DFT results

UPt [Cmcm], +3.6% biaxial strain in the (001) plane by GGA-PBEsol (remark: doubtful: a label or description may not fit the structure that was computed) => longest distance from U to its first shell of neighbours 3.091 Å
stannite copper cadmium germanium selenide, biaxially strained by -1.5% in the (100) plane by r²SCAN (remark: doubtful: the gap is so narrow that the bands may be crossed or inverted) => theoretical band gap 0.1 eV; vs experiment: unstrained Cu2CdGeSe4 (stannite, I-42m): band gap = 1.29 eV (300 K, indirect)
NiPtAg4Cu10 [Pm], +1.5% axial strain in the [001] direction by HSE => theoretical band gap 0.0 eV
MgHg2S3 [Cm] by r²SCAN => volume 25 Å³ per atom
IrCoSi [P4/nmm] by GGA-PBEsol => formation energy -0.5 eV per atom
InSeO3F [P-1] by MN15 => theoretical smallest direct gap 6.836 eV, median energy of the optical transitions 12.55 eV
Y5Mo2O12 [C2/m], +1.5% axial strain in the [100] direction by SevenNet-0 (machine-learned potential) => volume 14 Å³ per atom; vs experiment: unstrained Y5Mo2O12 (C2/m): volume = 13.10 Å³/atom (diffraction)
WPtNi2Al4 [R3m], ε = +2.25% along [11-20], all other strain components zero by GGA-PBEsol => theoretical band gap 0.0 eV
HfNb2P [Cmcm] by HSEsol => density of states within about 0.2 eV of the Fermi level 0.312 states/eV per atom
Cd4SSe2Te [I-42m] by r²SCAN => formation energy -0.7 eV per atom
ZnV2O4 [R3m], ferromagnetic by r²SCAN => magnetic moment 0.6 μB per atom
Co3In2 [P-3m1] by GGA-PBEsol => theoretical band gap 0.0 eV
Nb6Mn7 [R-3m] by PET-OMat-S (machine-learned potential) (remark: without LO-TO splitting) => highest zone-center phonon 283 cm⁻¹
NbMo6 [R-3m], biaxially strained by -1.2% in the (0001) plane by GGA-PBEsol => volume 15 Å³ per atom
LuCo3CuC [P6/mmm], +0.8% axial strain in the [0001] direction by r²SCAN => mean transverse strain -0.206 %
LaGaAsBi [C222_1] by r²SCAN => density 7.650 g/cm³, mean distance to the nearest neighbour 2.877 Å, lattice constant a 4.310 Å, lattice constant b 22.91 Å, lattice constant c 4.331 Å, mean distance from the As site to its 2 nearest neighbours 2.614 Å